| compound | symmetry | case | method | remark | volume [Å³ per atom] | experiment |
|---|---|---|---|---|---|---|
| La2RuPd | P4/mmm | - | PET-OMat-S (machine-learned potential) | - | 23.7 | - |
| KAuS2 | P4/mbm | - | PBEsol | - | 24.2 | - |
| In2Al3AsBi4 | R3m | - | r2SCAN | - | 32.6 | - |
| WCoNiSi3 | Pmm2 | - | SG4 | - | 13.5 | - |
| Pt4Au | I4/m | - | MACE-MPA-0 (machine-learned potential) | - | 16.1 | - |
| Cd3Hg3S2Se4 | P1 | - | Stillinger-Weber (force field) | - | 26.9 | - |
| α-nitrogen | Pa-3 | 1.5 GPa | HSE06+D3 | - | 17.6 | - |
| Ti3In | Fmmm | - | vdW-DF3-opt1 | - | 17.5 | - |
| ordered Ba0.25Ca0.75Ge2 | R32 | - | r2SCAN | - | 24.7 | - |
| Sr2PdPtO6 | P312 | - | SevenNet-0 (machine-learned potential) | - | 15.9 | - |
| FeCoB2 | Imm2 | - | HSE06 | doubtful: a missing or small moment may come from starting with too little spin, or none | 8.1 | - |
| Au2ZnSiTe4 | I-42m | - | PBEsol | - | 28.8 | - |
| Sc2ZnAl | P4/mmm | ε_biax = +2% in the (110) plane | HSE06 | - | 19.6 | - |
| TaPd2 | Cmcm | ε_biax = +1.6% in the (001) plane | MACE-MPA-0 (machine-learned potential) | doubtful | 16.5 | unstrained TaPd2 (Immm): volume = 15.36 Å³/atom (diffraction) |
| PtAu2Cu4 | I4/mmm | - | vdW-DF-cx | - | 15.2 | - |
| In5N2P2As | R3m | - | HSE06 | - | 21.8 | - |